Crystal & Symmetry & System & Functional & Result & experimental value \\
\hline
CdAl₄O₇ & C2/c, monoclinic & - & r2SCAN meta-GGA & direction-averaged optical dielectric constant 2.863; n∞ (orientational average) 1.692 & - \\
NiAuIn & Imma, orthorhombic & - & DFT (PBEsol) & D(E) averaged from about 0.2 eV below to about 0.2 eV above EF 0.476 states/eV per atom; shear modulus (VRH average) 50.11 GPa; Young's modulus E in the Hill approximation 131.7 GPa; Poisson's ratio from the Hill-averaged bulk and shear moduli 0.315; longitudinal wave velocity of the polycrystalline aggregate 4.028 km s⁻¹; transverse sound velocity vt of the polycrystalline aggregate 2.095 km s⁻¹ & - \\
Mg2Hg3SeTe4 & R3m & on the lattice of Mg2Hg3STe4 & r2SCANh & calculated minimum direct band gap 0.502 eV & - \\
Rb₃MoO₃F₃ & R3, rhombohedral & - & HISS & calculated E_gap 6.57 eV & - \\
IrPtSn₄ & P4/mmm, tetragonal & (001) plane strained biaxially by -0.8% & PET-OMat-S (machine-learned potential) & volume per atom 22.5 A^3/atom & - \\
kawazulite (Bi₂Te₂Se) & - & uniaxial strain ε = -3% along [11̄00] & evGW@r2SCAN & calculated E_gap 0.76 eV & unstrained Bi2Te2Se (kawazulite, rhombohedral tetradymite-type, R-3m): band gap 0.3 eV (single crystal, 295 K, infrared reflectance with Kramers-Kronig analysis) \\
Y6N3S2O & C2/m & - & SevenNet-l3i5 (machine-learned potential) & volume per atom 16.7 A^3/atom & - \\
CaMg₂S₃ & P3̄m1, trigonal & - & PET-MAD-S 1.6 (machine-learned potential) & volume per atom 19.4 A^3/atom & - \\
Sc₂Ru₃Sn & Cmmm, orthorhombic & - & DFT (PBEsol) & resistivity ρ at 300 K 12.5 μΩ cm & - \\
bismuth oxysulfide (Bi₂O₂S) & P3̄m1, trigonal & (0001) plane strained biaxially by -1% & r2SCAN meta-GGA & lowest optical phonon frequency at Γ (imaginary shown as negative) 68.69 cm-1 & - \\
LaY4Ta2O12 & Cm & - & HSE06 hybrid DFT & formation energy from the elements -3.45 eV/atom & - \\
L12 Ni₃Fe & - & uniaxial strain ε = -1% along [110] & EAM (force field) & lowest optical phonon frequency at Γ (imaginary shown as negative) 207.5 cm-1 & - \\
Na₃PSe₃S & R3m, rhombohedral & - & DFT (PBEsol) & bulk modulus B0 23 GPa & - \\
CuInGeS4 & I-4 & +2% biaxial strain in the (100) plane & SevenNet-l3i5 (machine-learned potential) & volume per atom 23.4 A^3/atom & - \\
rhombohedral germanium telluride & - & - & HSE06 hybrid DFT & calculated minimum direct band gap 1.035 eV & - \\
CaPdNiP₂ & I4̄m2, tetragonal & - & PET-OMat-S (machine-learned potential) & formation energy from the elements -0.82 eV/atom & - \\